Computed values

Crystal; Symmetry; System; Functional; Remark; WF [eV]; expt.
rhombohedral InGaNSb; #160; (112̄0) slab, 5.8 Å film; PBEsol; doubtful; 4.67; -
trigonal CoCu₂; #164; (112̄0) slab, 5.0 Å film; PBEsol; -; 4.53; -
rock-salt ScC; Fm-3m; (001) surface, 9.3 Å film; rVV10; -; 4.35; -
MnP-type NiSi; #62; (100) slab, 10.4 Å film; PBEsol; -; 4.90; NiSi (Pnma): work function 4.7 eV
CaCo2Ge2; I4/mmm; (101) surface, 11.1 Å film; PBE; -; 4.36; -
tetragonal TiPt₈; #139; (001) slab, 3.9 Å film; r2SCAN; -; 5.53; -
Zn₂Al₃; -; (010)-oriented slab, about 14 Å thick ({110} on the underlying cubic axes), with In for the outermost Al; PBEsol; -; 4.03; -
trigonal Ni₂GaAl₂; #156; (112̄0) slab, 6.0 Å film; PBEsol; -; 4.73; -
orthorhombic PtNiGe₂; #26; (010) slab, 12.1 Å film; PBE; -; 4.68; -
C40 VSi2; P6422; (0001) surface, 4.2 Å film; PBE; -; 4.32; VSi2 (P6422): work function 4.63 eV (photoemission in ultrahigh vacuum)
hexagonal Mn₃Ir; #194; (101̄0) slab, 4.5 Å film; PBE; doubtful; 4.96; -
δ′-Ti2N; I41/amd; (110) surface, 7.3 Å film; LDA; -; 2.93; -